| formula | symmetry | observed | theory | result |
|---|---|---|---|---|
| KNO3 | R3m | - | PBE+D3 | calculated energy band gap 3.05 eV |
| cubic Co | Fm-3m | Co (cubic close-packed (fcc), nanocrystalline, Fm-3m): ordered moment 1.8 μB (film, 21.6 nm, for Co, 300 K, SQUID magnetometry) | DFT (LDA) | density of states within about 0.2 eV of the Fermi energy 1.219 states/eV per atom; average band velocity magnitude at E_F 3.541 10⁵ m/s; spin polarization near the Fermi level -66.44 %; maximum local spin moment 1.540 Bohr magnetons |